First-principles data

## Mn3 Ni2 (P4/mmm)
DFT-PBEsol results
remark: doubtful
elastic constant C44: 126.9 GPa
ν (Hill average): 0.341
longitudinal sound speed in the polycrystalline material: 5.602 km s⁻¹
S-wave velocity of the polycrystalline material: 2.749 km s⁻¹
elastic Debye temperature θD: 406.2 K

## MnP-type PdSi (Pnma), at 3 GPa
DFT-PBEsol results
V/N: 14.3 Å^3/atom
expt.: PdSi (Pnma) at ambient pressure: volume = 14.51 Å³/atom (diffraction)

## Au2 Cd1 S3 Si1 Te1 (Cm)
PBEsol+D3(BJ) results
computed direct band gap: 0.577 eV

## LiGaTe2 (I4/mcm)
DFT-PBEsol results
ΔHf: -0.52 eV per atom

## dolomite-type MgCdC₂O₆, uniaxially strained by -4.5% along [112̄0]
DFT-PBEsol results
remark: doubtful
hole conductivity effective mass (directional harmonic mean): 2.450 m0

## RbCrSnSe4 (P1), P1 order with 67% unlike pairs
DFT-r2SCAN results
V/N: 29.7 Å^3/atom

## Ca1 O8 Sc4 Sr1 (P3̄1m)
DFT-HSE06 results
computed band gap: 4.86 eV

## C40 titanium disilicide, ε_biax = -2% in the (101̄0) plane
DFT-HSE06 results
V/N: 13.4 Å^3/atom
expt.: unstrained TiSi2 (Fddd): volume = 14.14 Å³/atom (diffraction)